## BaLa2O2 (I4/mmm)
DFT-LDA results
average volume per atom: 31.6 Å³/atom

## gallium tin antimonide GaSnSb (P-3m1), -1.5% uniaxial strain along [1-100]
r2SCAN meta-GGA results
a-axis length: 4.418 angstrom
cell length c: 10.91 angstrom
ρ: 5.528 g/cm^3
mean nearest-neighbor separation: 2.643 angstrom
shortest Sb–X distance (X in the first shell): 2.701 angstrom
longest Sb–neighbour distance in the first coordination sphere: 2.825 angstrom

## δ-Pd<sub>2</sub>Al<sub>3</sub> (P-3m1), +1% biaxial strain in the (11-20) plane
PET-OMat-S (machine-learned potential) results
frequency of the lowest Γ-point optical mode (negative values denote imaginary frequencies): 130.9 cm^-1

## NaInS2 (R-3m)
RPA@r²SCAN results
formation energy per atom: -1.19 eV atom⁻¹

## ZnSiO<sub>3</sub> (R3c)
r²SCAN+D3(BJ)-ATM results
formation energy per atom: -2.30 eV atom⁻¹
measured: ZnSiO3 (orthorhombic, Pbca): formation enthalpy = -1232 kJ/mol

## tin silicide SnSi<sub>3</sub> (P3m1), +1.5% biaxial strain in the (0001) plane, other dimensions held
HSE06 hybrid DFT results
calculated band gap E<sub>g</sub>: 0.52 eV

## MgTe (F-43m), -3.6% uniaxial strain along [001], other dimensions held
DFT-LDA results
calculated band gap E<sub>g</sub>: 2.47 eV
measured: unstrained MgTe (F-43m): band gap = 3.6 eV

## InGaAl2Sb4 (C2/m)
MACE-MPA-0 (machine-learned potential) results
bulk modulus B<sub>0</sub>: 46 GPa